When ZnAu2Sr (space group R-3m, rhombohedral) (lattice parameters set to SrRh2Zn values) is calculated with vdW-DF-cx (remark: without LO-TO splitting), the ω_max(Γ) is 212 cm⁻¹.
We ran SCAN+rVV10 on BaY3Pd (space group Pm-3m) and found that its mean atomic volume is 35 A^3/atom.
When MoSi5Ge6 (space group P3m1) is calculated with GFN1-xTB (tight binding), the mean atomic volume is 23 A^3/atom.
When W2Ti2CN (space group I-4m2, tetragonal) is calculated with PBEsol, the mean atomic volume is 12 A^3/atom.
We ran BLYP on ZnCu2Cd3O6 (space group C2, monoclinic) (remark: doubtful) and found that its mean atomic volume is 18 A^3/atom.
When CuLiSe (space group F-43m, cubic) is calculated with PBEsol, the formation energy from the elements is -0.6 eV per atom.
When Zn2Ca2Ba (space group Cmmm, orthorhombic) is calculated with HSE12s, the wavenumber of the lowest-lying optical phonon at the Brillouin zone centre (negative if imaginary) is 53.88 cm⁻¹.
When Ba2HfTiRh2P4 (space group C222) is calculated with LDA, the formation energy from the elements is -1.2 eV per atom.
When 1T-HfS2 (-4.5% strain applied along the [11-20] axis) is calculated with GW (G₀W₀@LDA), the calculated minimum direct energy gap is 2.463 eV.
When MgPd3 (space group I4/mmm, tetragonal) is calculated with r2SCAN, the mean atomic volume is 15 A^3/atom.
When WTi3C4 (space group Pmm2) is calculated with MACE-MPA-0 (machine-learned potential), the bulk elastic modulus is 282 GPa.
When InAu3Sc4 (space group R-3m, rhombohedral) is calculated with SOGGA, the mean atomic volume is 19 A^3/atom.
When PbSiGe2 (space group C2/m, monoclinic) is calculated with PBEsol, the DOS near EF (about ±0.2 eV) is 0.090 states/eV per atom.
When TiMoHfN3 (space group P-3m1, trigonal) is calculated with r2SCAN, the DOS near EF (about ±0.4 eV) is 0.481 states/eV per atom.
We ran SOGGA11 on PbSn3Se2S2 (space group Cmmm) and found that its mean atomic volume is 25 A^3/atom.
In experiments on unstrained Ta2C (P-3m1), the band gap is 0 eV (a metal, no gap). We ran HSE06 on α-Ta2C (space group P-3m1, trigonal) (applied [11-20]–[1-100] shear of +1.2%) and found that its calculated energy band gap is 0.0 eV.
Experiment gives ZrN (Fm-3m) a plasma energy of 7.66 eV (film, 295 K, Drude-Lorentz fit to published optical spectra), a plasma energy of 8.08 eV (film, Drude-Lorentz fit to a published dielectric function) and a plasma energy of 7.35 eV (film, 295 K, Drude-Lorentz fit to published optical spectra). We ran r2SCAN on ZrN (space group R3m) and found that its DOS near EF (about ±0.2 eV) is 0.103 states/eV per atom, its unscreened plasma energy averaged over polarisation directions is 1.574 eV, its Drude plasma frequency for light polarized in the basal plane is 1.668 eV, its Drude ħω_p (c-axis component) is 1.367 eV, its orientationally averaged ρλ figure of merit is 69.37 10⁻¹⁶ Ω m² and its ρλ figure of merit for basal-plane transport is 58.93 10⁻¹⁶ Ω m².
As measured, unstrained Ru (P63/mmc) has a volume of 13.55 Å³/atom (diffraction). When hcp Ru (space group P63/mmc, hexagonal) (-1.5% strain applied along the [11-20] axis) is calculated with HSE06, the mean atomic volume is 13 A^3/atom.
We ran r2SCAN+rVV10 on SnHgSe2 (space group R3m) and found that its mean atomic volume is 30 A^3/atom.
We ran SevenNet-0 (machine-learned potential) on CdCaSr4O6 (space group C2/m, monoclinic) and found that its vt (polycrystal) is 2.971 km/s and its Debye temperature derived from elastic moduli is 388.8 K.
When cubic BaTiO3 (space group Pm-3m) is calculated with HSE06, the highest zone-center phonon frequency of the computed cell is 771.3 cm⁻¹.
When Sr2CP2ClBr (space group Cm, monoclinic) is calculated with r2SCAN, the orientationally averaged effective hole mass (harmonic average) is 0.770 m_0.
We ran r2SCAN+D3(BJ) on MgCsRbBr3Cl (space group Imm2, orthorhombic) (remark: doubtful: it includes the strain energy of another functional's geometry) and found that its formation energy from the elements is -2.2 eV per atom.
When CuCN (space group R3m, rhombohedral) (lattice parameters set to AgCN values) is calculated with rVV10, the wavenumber of the lowest-lying optical phonon at the Brillouin zone centre (negative if imaginary) is 200.4 cm⁻¹.